Hg₃Mg₃Se₄S₂ (Cm) by DFT (PBEsol) → mean atomic volume 26.3 Å³ per atom
L12 MgAg₃ (Pm3̄m), (111) face, 9.4-Å-thick slab by EAM (force field) → E_surf 0.74 J m-2
ZrS (P4/nmm), (001) face, 10.7-Å-thick slab by DFT-LDA → E_surf 0.53 J m-2
4H-Ag by DFT (r2SCAN) → mean atomic volume 17.3 Å³ per atom [experiment: volume = 18.04 Å³/atom (diffraction)]
ordered LiAgCl₁.₅Br₀.₅ (R3m) by HSE06+D3(BJ) → calculated minimum direct band gap 3.985 eV
α-NiS (P63/mmc), Cu substituting for Ni, 8.33% Cu by DFT (PBEsol) → electronic density of states near the Fermi level (within about 0.4 eV) 0.688 states/eV per atom
InGa₂Al₃P₆ (P1) by PET-OMAD-S (machine-learned potential) → mean atomic volume 21.1 Å³ per atom
β-Si3N4 (P63/m), S substituting for N (site 1 of 2), 1 in 24 by DFT (PBEsol) → substitutional energy 5.54 eV
Na₂NBr (P6̄m2) by vdW-DF-C09 → electronic density of states near the Fermi level (within about 0.4 eV) 0.317 states/eV per atom
rhombohedral Cr₂S₃ (R3̄) by DFT (PBEsol) → highest spin moment of any atom 2.474 μB [experiment: ordered moment = 1.36 μB (β, for Cr, 4.2 K, Cr II site)]
ordered Hf₀.₅Ti₀.₅N (C2/m), (010) face, 9.3-Å-thick slab by DFT-LDA (remark: doubtful: it includes the strain energy of another functional's geometry) → E_surf 3.24 J m-2
ordered TiSi₀.₅Ge₀.₅ (Pmn2₁), (100) face, 7.3-Å-thick slab by DFT-LDA (remark: doubtful: it includes the strain energy of another functional's geometry) → E_surf 2.03 J m-2
NbSSe (R3m) by PBE+D2 (remark: doubtful: it includes the strain energy of another functional's geometry) → heat of formation -0.96 eV/atom
MgPb₄SnSe₆ (P2/m) by DFT (PBE) → mean separation ⟨d⟩ between selenium and its 6 closest neighbors 3.046 Å
NiPt, (110) film, about 8 Å thick ({100} on the underlying cubic axes), with Cu for the outermost Pt by DFT (PBEsol) → electronic density of states near the Fermi level (within about 0.2 eV) 1.473 states/eV per atom, spin polarization P close to the Fermi level -62.44 %, highest spin moment of any atom 0.688 μB
ThCr2Si2-type SrCo₂P₂, (101) face, 3.5-Å-thick slab by SevenNet-0 (machine-learned potential) → E_surf 0.92 J m-2